Simulation summary

## Sn3Se5S, two-dimensional crystal
HSE06@PBE results
remark: doubtful
ionization potential: 6.47 eV

## Pd2CuSn in P2_1/m, #11
PBE results
density of states N(E) averaged over approximately EF ± 0.2 eV: 0.347 states/eV per atom

## Y2Pd2Pb in P4/mbm, #127, uniaxial strain ε = +1% along [001]
PBEsol results
average volume per atom: 21.9 Å3/atom
experiment: unstrained Y2Pd2Pb (P4/mbm): volume 21.95 Å³/atom (diffraction)

## ordered Zr0.5Ti0.5Se2 in I-4m2, #119
HSE06 results
calculated E_gap: 0.00 eV

## ScP2 in P6/mmm, #191
LDA results
enthalpy of formation: -0.62 eV per atom

## MgCuO2 in R-3m
PET-OMat-S (machine-learned potential) results
average volume per atom: 9.7 Å3/atom

## TiMoIr3Co3 in P-4m2, #115, (001) in-plane biaxial strain of +1%
PBEsol results
average volume per atom: 12.9 Å3/atom

## AlB2P2Sb in P3m1, #156, pressure: 10 GPa
HSE06@PBE results
calculated direct gap Eg,dir: 1.546 eV

## rubidium hydroxide in Cmcm, #63, (001) in-plane biaxial strain of -2%
revPBE results
remark: doubtful: it relaxed to a cell whose proportions differ from the given one's by over 8%; without LO-TO splitting
highest optical phonon frequency at Γ: 3607 cm⁻¹

## WSiC2 in P3m1, #156, (0001) in-plane biaxial strain of -3.6%
SevenNet-l3i5 (machine-learned potential) results
average volume per atom: 11.1 Å3/atom

## FeMo2 in P-3m1, #164, P-3m1 site ordering, fraction of unlike pairs = 67%
PET-OMat-S (machine-learned potential) results
enthalpy of formation: 0.16 eV per atom

## Ga4Te2SeS in P3m1
LDA results
remark: doubtful: the gap is so narrow that the bands may be inverted
hole effective mass mh* harmonically averaged over directions: 0.202 m_e

## Sr2HfTiO6 in Amm2
MACE-MPA-0 (machine-learned potential) results
remark: without LO-TO splitting
highest optical phonon frequency at Γ: 778 cm⁻¹

## LiCuSi in P-62m, #189
PBEsol results
stiffness matrix element C33: 127.9 GPa
stiffness matrix element C44: 37.00 GPa
Hill-averaged Poisson ratio: 0.315
longitudinal sound velocity vl (polycrystalline): 5.817 km/s
transverse wave speed cT in a polycrystalline solid: 3.021 km/s
Debye characteristic temperature from elastic data: 420.7 K

## NaKNbSe2 in P3m1, #156
PBEsol results
remark: doubtful: it includes the strain energy of another functional's geometry
enthalpy of formation: -0.64 eV per atom

## Hf5ZrN6 in P-6m2, #187
LDA (VWN) results
density of states N(E) averaged over approximately EF ± 0.4 eV: 0.254 states/eV per atom

## HfNb3Si4 in Pm, #6
LDA results
average volume per atom: 15.2 Å3/atom

## lanthanum aluminum oxide in Imma, #74, applied [100]–[010] shear of +3.38%
PBEsol results
static dielectric constant: 25.5
experiment: unstrained LaAlO3 (perovskite, R-3c): static permittivity 24 (300 K, length-dependent impedance measurement)

## ordered In0.2Ga0.8N in R3m, #160
LAK results
hole effective mass mh* harmonically averaged over directions: 0.530 m_e

## PdReS4 in P2/m, #10, fixed PtReS4 cell
r²SCAN+rVV10 results
density of states N(E) averaged over approximately EF ± 0.2 eV: 0.562 states/eV per atom

## Ga2BP3 in Imm2, #44
PBEsol results
effective mass of electrons: 0.33 m_e

## MoSTe in R3m, #160, (0001) in-plane biaxial strain of -2.4%
GW (G0W0@PBE) results
calculated E_gap: 0.93 eV

## ScCuTe2 in P3m1, +1% uniaxial strain along [11-20]
PBE results
mean transverse normal strain: -0.319 %

## KO4Cl in I41/a
r2SCAN results
remark: doubtful
hole effective mass mh* harmonically averaged over directions: 4.535 m_e